DFT results

crystal	symmetry	method	volume [Å³/atom]	experiment
Si	P4<sub>3</sub>2<sub>1</sub>2, No. 96	PBEsol	17.8	Si (Fd-3m): volume 20.02 Å³/atom (diffraction)
CNNbTi	R3m, No. 160	PBE	10.5	-